Simulation summary

monoclinic CdHg$_{2}$Zn$_{5}$Se$_{8}$ in Pm, at the lattice parameters of CdHg$_{2}$Zn$_{5}$S$_{8}$; LDA; m$_{e}$* 0.09 m_e
TeSbBr in P-6m2; rev-vdW-DF2; near-Fermi-level density of states (DOS, window half-width ≈ 0.2 eV) 0.678 states/eV per atom
Ge8SSe7 in Cm; LDA; m$_{e}$* 0.23 m_e
w-BN, [0001] axis strained by +2%, remaining dimensions unchanged; GW (G₀W₀@LDA); theoretical E$_{g}$ 7.01 eV; vs expt.: unstrained BN (phase not stated): band gap 5.8 eV (298 K)
trigonal NiCuSn in P3m1; SevenNet-0 (machine-learned potential); frequency of the lowest Γ-point optical mode (negative values denote imaginary frequencies) 81.88 cm^-1
triclinic Sn$_{2}$SiGeO$_{8}$ in P1, biaxially strained by -1.6% in the (010) plane; PBEsol; V/N 17.8 A^3/atom
cubic Cs$_{2}$AgYCl$_{6}$ in Fm$\bar{3}$m, biaxially strained by -1% in the (001) plane; PBEsol; V/N 29.2 A^3/atom
hexagonal Zr$_{3}$NbN$_{4}$ in P$\bar{6}$m2; PET-OMAD-S (machine-learned potential); enthalpy of formation -1.79 eV per atom
monoclinic Ge$_{6}$SiC$_{5}$ in Cm; SevenNet-0 (machine-learned potential) (remark: doubtful: it relaxed to a cell whose proportions differ from the given one's by over 8%; without LO-TO splitting); highest Γ-point phonon frequency 984 cm^-1
rhombohedral Al$_{2}$AsSb in R3m; PBE; theoretical density 3.890 g/cc; mean NN distance 2.540 Å; a 4.226 Å; c-axis lattice parameter 20.75 Å; mean distance d$_{avg}$ of the 4 nearest atoms from the Al site 2.592 Å
orthorhombic HfZrO$_{4}$ in Cmmm, under 8 GPa pressure; HSE06@PBE; theoretical E$_{g}$ 5.77 eV
Sr4Fe4O11 in Cmmm; r2SCAN; theoretical E$_{g}$ 0.00 eV
rhombohedral Eu$_{2}$InAl$_{3}$ in R$\bar{3}$m; LDA (remark: doubtful); near-Fermi-level density of states (DOS, window half-width ≈ 0.2 eV) 1.069 states/eV per atom; spin polarization around the Fermi energy 54.95 %
α-GeTe, biaxially strained by +1.6% in the (11$\bar{2}$0) plane; r2SCAN; hole conductivity effective mass (directional harmonic mean) 0.197 m_e; strain-induced change in total energy 2.812 meV/atom; mean biaxial stress (tension positive) 1.073 GPa; vs expt.: GeTe (R3m): hole mass 0.3 m_e (2e+20 carriers per cm³, density-of-states)
cubic perovskite KNbO$_{3}$; vdW-DF-C09; m$_{e}$* 0.37 m_e
SnSiO4 in F-43m, at 1.5 GPa; r2SCAN; theoretical E$_{g}$ 3.89 eV
SiGeO4 in I41md, +1% uniaxial strain along [001]; HSE06@PBE; theoretical E$_{g}$ 4.89 eV
HfZrS$_{2}$Se$_{2}$, isolated sheet, strained +1% along both in-plane axes; PBE (remark: doubtful); ionization energy 5.94 eV
Cd3Zn4O7 in Imm2; r2SCAN; theoretical E$_{g}$ 0.44 eV
cubic YCl$_{3}$ in Pm$\bar{3}$m; PET-OMat-S (machine-learned potential); V/N 36.8 A^3/atom; vs expt.: YCl3 (C2/m): volume 31.05 Å³/atom (diffraction)
trigonal CdHgZn$_{2}$S$_{4}$ in P3m1; PBEsol+D3(BJ); hole conductivity effective mass (directional harmonic mean) 0.453 m_e
orthorhombic Ge$_{2}$N$_{2}$O in Cmc2$_{1}$; PET-OMat-S+D3(BJ) (machine-learned potential); bulk modulus B$_{0}$ 62 GPa
In2SeS in R3m, -1.5% uniaxial strain along [0001]; PBE+D3(BJ); V/N 27.5 A^3/atom
monoclinic MgCdW$_{2}$O$_{8}$ in P2, under uniaxial strain of +3.6% in the [001] direction; r2SCAN (remark: doubtful); shortest Mg–X distance (X in the first shell) 2.127 Å; longest Mg–X distance (X = first-shell neighbor) 2.178 Å
monoclinic As$_{2}$Se$_{3}$ in C2/m, under uniaxial strain of +2% in the [001] direction; CHGNet 0.3.0+D3(BJ) (machine-learned potential) (remark: doubtful: it relaxed to a cell whose proportions differ from the given one's by over 8%); strain-induced change in total energy 0.250 meV/atom; uniaxial stress σ (positive in tension) 0.148 GPa
hexagonal B$_{2}$NP in P$\bar{6}$m2, under 3 GPa pressure; r2SCAN+rVV10; V/N 12.1 A^3/atom
CdSiP2 in P3m1, on the lattice of GeSiP2; r2SCAN+rVV10; near-Fermi-level density of states (DOS, window half-width ≈ 0.2 eV) 0.574 states/eV per atom; average Fermi velocity 4.115 10⁵ m/s
monoclinic Sc$_{5}$AlIn$_{2}$N$_{8}$ in P2, biaxially strained by -2.25% in the (001) plane; PBEsol; hole conductivity effective mass (directional harmonic mean) 0.525 m_e; mean biaxial stress (tension positive) -11.56 GPa
TlLiNiF4 in I4mm; PET-OMat-S (machine-learned potential) (remark: without LO-TO splitting); highest Γ-point phonon frequency 467 cm^-1
rhombohedral C in R$\bar{3}$m, biaxially strained by -1.6% in the (0001) plane; GFN1-xTB (tight binding); V/N 8.4 A^3/atom; vs expt.: unstrained C (Fd-3m): volume 5.67 Å³/atom (303 K, diffraction)
H$_{2}$MnO$_{2}$, isolated sheet; PBEsol; net spin moment 1.00 μB per atom
orthorhombic VO$_{2}$ in Pmc2$_{1}$, biaxially strained by +1.5% in the (001) plane; LDA (remark: not the ground state); net spin moment 0.00 μB per atom